Computed values

VSc2C2 (space group No. 164), (0001)-oriented surface
functional: DFT-r2SCAN
work function φ: 4.39 eV

zinc-blende InP (space group F-43m)
functional: r2SCAN+rVV10
calculated minimum direct energy gap: 1.06 eV
measured: band gap = 1.35 eV (300 K)

MgWO4 (space group C2/m)
functional: DFT-r2SCAN
bulk modulus: 94 GPa
measured: MgWO4 (P2/c): bulk modulus = 144 GPa (single crystal, high-pressure single-crystal diffraction of Macavei and Schulz)

OsKCl6 (space group No. 148)
functional: r2SCAN+rVV10
D_calc: 3.68 g/cm^3
energy above the convex hull of competing phases: 10 meV/atom
cohesive energy (E_coh): 3.31 eV/atom

NbTaC2 (space group No. 166)
functional: Eliashberg theory (on r2SCAN's linear response, with PBEsol's spin-orbit correction)
γ (r2SCAN, with SOC correction if any): 5.80 mJ/(mol K²)
superconducting transition temperature from anisotropic Eliashberg theory in r2SCAN, including any correction for spin-orbit coupling: 13.2 K
electron-phonon coupling constant: 0.93
Tc (isotropic Migdal–Eliashberg): 12.8 K
relative spread of the superconducting gap over the Fermi surface (r2SCAN, with any SOC correction): 27 %
clean-limit London penetration depth (r2SCAN, with any spin-orbit correction): 38 nm

ZnHgAsCl (space group No. 33)
functional: DFT-r2SCAN
bulk modulus: 11 GPa

V2RhCrCa4O12 (space group No. 2)
functional: r2SCAN+U
formation energy from the elements: -2.69 eV/atom

BiNa2SbSe4 (space group No. 14)
functional: DFT-r2SCAN
energy above the convex hull of competing phases: 16 meV/atom

diindium triselenide (In2Se3) (space group No. 160)
functional: DFT-r2SCAN
calculated minimum direct energy gap: 1.12 eV
measured: band gap = 1.42 eV (alpha, 3R rhombohedral, single crystal, UV-vis absorption)

TiWSi4 (space group F222), gap: HSE06, wavelength: 365, period: 100, width: 30, height: 150
functional: an index that was given by hand
remark: with an index that was given by hand
WGP transmission T (λ = 365 nm): 58 %
thin-film refractive index (n) at λ = 365 nm: 4.04
k (film, λ = 365 nm): 2.46

FeMnGdO5 (space group No. 55), (100)-oriented surface
functional: DFT-r2SCAN
surface energy per unit area: 1.17 J/m^2

CrCoO3 (space group No. 148)
functional: DFT-HSE06
calculated VBM–CBM gap: 3.83 eV

BaNa2S2 (space group No. 164)
functional: r2SCAN with the gap of HSE06, with independent particles
k (film, λ = 193 nm): 1.10
thin-film refractive index (n) at λ = 193 nm: 2.12

LaSiAsO6 (space group No. 188)
functional: DFT-r2SCAN
formation energy from the elements: -2.66 eV/atom

Ni4VO8PF2 (space group No. 14)
functional: Boltzmann equation in r2SCAN+U
r2SCAN+U coherence fraction κC/(κP + κC) at 300 K: 19 %
mean relative phonon linewidth at 300 K (r2SCAN+U): 2.0 %

Hf27N26 (space group No. 225)
functional: DFT-r2SCAN
calculated VBM–CBM gap: 0.00 eV

tetragonal TlInTe2 (space group I4/mcm), temperature: 300
functional: Boltzmann equation in r2SCAN+rVV10
isotropically averaged lattice contribution to the thermal conductivity at 300 K (vdW-corrected r2SCAN): 0.54 W/(m K)
smallest principal value of the lattice thermal conductivity tensor at 300 K from the Boltzmann transport equation with r²SCAN: 0.31 W/(m K)
r2SCAN Boltzmann-transport lattice thermal conductivity anisotropy (highest/lowest direction) at 300 K: 3.27
mean phonon Γ/ω at 300 K (r2SCAN BTE): 5.95 %
coherence fraction κC/(κP + κC) at 300 K from r2SCAN BTE calculations: 11.39 %
measured: thermal conductivity = 0.5 W/(m K) (295 K)

nitrogen(III) fluoride (NF3) (space group No. 62), (021)-oriented surface
functional: r2SCAN+rVV10
surface energy per unit area: 0.10 J/m^2

Mg2BaSi2O7 (space group No. 63)
functional: DFT-HSE06
calculated VBM–CBM gap: 6.06 eV

hexagonal perovskite Ti4La4BaO15
functional: DFT-r2SCAN
D_calc: 6.27 g/cm^3
energy above the convex hull of competing phases: 20 meV/atom
cohesive energy (E_coh): 6.88 eV/atom

ScWC2 (space group R-3m)
functional: DFT-r2SCAN
D_calc: 9.46 g/cm^3
cohesive energy (E_coh): 7.28 eV/atom
D(EF): 0.401 per eV per atom

PbSnS2 (space group P21/c), temperature: 600, bands: hse06, carriers: electrons, doping: 19
functional: phonons at Γ and the response to a field (r2SCAN+rVV10)
static dielectric constant used in AMSET: 33.6
effective polar-mode energy Epo: 28 meV

SnGa2In6Ni9 (space group No. 191)
functional: DFT-r2SCAN
formation energy from the elements: -0.23 eV/atom

ordered Hf0.5Zr0.5Al3 (space group No. 107), (116)-oriented surface
functional: DFT-PBEsol
surface energy per unit area: 1.73 J/m^2